Al2 Br1 Cl2 P1 (P2/m), Zr incorporated on the Al sublattice (next to 2 Br, 1 Cl and 1 P), 1 in every 8 substituted by DFT-LDA → M_tot per cell 1 μ_B, largest on-site spin moment 0.800 μ_B
(100) tungsten diphosphide surface (C2/m), 7.4 Å thick film by AM05 (remark: doubtful: it includes the strain energy of another functional's geometry) → surface energy per unit area 1.83 J/m²
ordered Al₀.₇₅In₀.₂₅N (P-43m), Zn incorporated on the In sublattice, 1 in every 4 substituted by SevenNet-l3i5 (machine-learned potential) → substitution energy E_sub 0.44 eV
(11-20) Cd1 Mg1 O3 Zn1 surface (P3m1), 8.3 Å thick film by MACE-MPA-0 (machine-learned potential) → surface energy per unit area 0.85 J/m²
ordered Zn₀.₂₅Cd₀.₇₅O (P-43m) by DFT (PBEsol) → B0 114 GPa
(11-20) wurtzite aluminum antimonide surface, 8.8 Å thick film by DFT (PBE) → mean nearest-neighbor separation 2.669 Å, z_max − z_min of the slab's atomic positions 7.093 Å, minimum interatomic distance 2.649 Å
yttrium niobate (Imm2) by PET-OMat-S (machine-learned potential) → average volume per atom 22.5 A^3/atom; vs observed: YNbO4 (C2/c): volume = 12.22 Å³/atom (diffraction)
NaMgAs (P4/nmm), Se substituting for As, 1 in 8 by DFT (PBEsol) (remark: doubtful: it includes the strain energy of another functional's geometry) → substitution energy E_sub -0.13 eV
C1 N2 Nb3 (Amm2), neutral interstitial C, relative to the pure elements, supercell of 30 atoms by r2SCAN meta-GGA → formation energy E_f 2.86 eV
(010) Al2 As3 In2 P1 surface (Cm), 8.2 Å thick film by HSE06@PBE → VBM depth below vacuum 5.60 eV
Ge1 Se1 Sn1 Te1 (Pm) by r²SCAN+rVV10 → Hill-averaged shear modulus GH 16.75 GPa, Young's modulus E in the Hill approximation 41.57 GPa, Poisson's ratio νH in the Hill approximation 0.240
(110) In1 N2 Y1 surface (P4/mmm), 4.8 Å thick film by PET-OMat-S (machine-learned potential) → surface energy per unit area 0.73 J/m²
C (Fd-3m), (111) surface, 18.6 Å film, hydrogen-capped by DFT (PBE) → z_max − z_min of the non-H nuclei in the slab 16.98 Å, d_min (non-H atoms only) 1.538 Å
ordered W₀.₅Mo₀.₅O₂ (P-6m2), Cl incorporated on the O sublattice (next to 3 W), Cl doping level: 25% by DFT-LDA (remark: doubtful) → M_tot per cell 0.063 μ_B, largest on-site spin moment 0.049 μ_B
NbSiC2 (P63mc), neutral C vacancy (next to 1 Nb and 3 Si), 32-atom cell by DFT (PBE) → density of electronic states g(E) within roughly 0.4 eV on either side of the Fermi level 0.447 states/eV per atom
Al2 As2 In3 P3 (R3m) by WC → average electron effective mass 0.06 mₑ
(10-10) Ag1 Cl2 Li1 surface (R-3m), 5.4 Å thick film by DFT-LDA → electron affinity χ 3.98 eV
ordered Al₀.₇₅Ga₀.₂₅As (P-43m), Be incorporated on the Ga sublattice, 1 in every 4 substituted by PBE+D3(BJ) (remark: doubtful: it includes the strain energy of another functional's geometry) → substitution energy E_sub 0.94 eV
(10-10) Mo1 N2 Ta1 surface (P-3m1), 7.4 Å thick film by DFT-LDA → surface energy per unit area 2.56 J/m²
(100) Al1 As2 Ga2 Sb1 surface (Pmn2₁), 4.1 Å thick film by HSE06@PBE → theoretical energy gap 2.18 eV
(110) silver indium sulfide surface (Pna2₁), 10.6 Å thick film by r²SCAN+rVV10 → surface energy per unit area 0.66 J/m²
Cd2 Mg2 S1 Te3 (Pmm2), In incorporated on the Cd sublattice (next to 4 Te), 1 in every 8 substituted by r²SCAN+D3(BJ) (remark: doubtful) → M_tot per cell 0.499 μ_B, largest on-site spin moment 0.123 μ_B
Co4 Fe6 Ni1 Pt1 (C2/m) by PW91 (remark: doubtful: it includes the strain energy of another functional's geometry) → ΔHf -0.06 eV atom⁻¹
In4GaPAs4 (R3m) by DFT (PBEsol) → elastic stiffness constant C44 25.53 GPa
Hg3 Se5 Te1 Zn3 (P3m1), Bi incorporated on the Se sublattice (site 5 of 5), Bi doping level: 6.67% by DFT (PBE) → theoretical E_LUMO − E_HOMO 0.000 eV
(11-20) wurtzite cadmium oxide surface, 7.3 Å thick film by r2SCAN meta-GGA → electron affinity χ 5.04 eV
As1 Ga1 In1 P1 (I2₁2₁2₁) by PBEsol+D3 → maximum zone-centre phonon frequency ω_max of the modelled cell 355.6 cm-1, InGaAs₂–InGaP₂ mixing energy (P-4m2 endmembers as reference) 2.156 meV atom⁻¹
γ-stannous fluoride (P4₁2₁2) by DFT (PBEsol) → ΔHf -2.26 eV atom⁻¹; vs observed: SnF2 (monoclinic, C2/c): formation enthalpy = -649 kJ/mol, or -2.24 eV/atom
D022 NbAl3 (I4/mmm), (100) surface, 3.8 Å film by DFT (PBEsol) → surface energy per unit area 2.19 J/m²
P-gold(I) bromide, isolated sheet, number of layers: 2 by PBE+D3(BJ) → VBM depth below vacuum 5.30 eV
β-silicon nitride by HSE06+D3(BJ) → theoretical widest gap in the density of states around EF 5.778 eV, theoretical E_LUMO − E_HOMO 5.778 eV; vs observed: Si3N4 (c (cubic), Fd-3m): band gap = 4.8 eV
fcc actinium by r2SCAN meta-GGA → density of electronic states g(E) within roughly 0.4 eV on either side of the Fermi level 1.599 states/eV per atom, elastic stiffness constant C11 31.32 GPa, elastic stiffness constant C44 16.66 GPa